First-principles data

At the PET-OMat-S (machine-learned potential) level, tetragonal GeSiO4 (I-4) shows a volume of 16.0 Å3/atom. As measured, LaPtSn (Pnma) has a volume of 23.63 Å³/atom (diffraction). According to PET-OMat-S (machine-learned potential), cubic LaPtSn (F-43m) has a volume of 27.3 Å3/atom.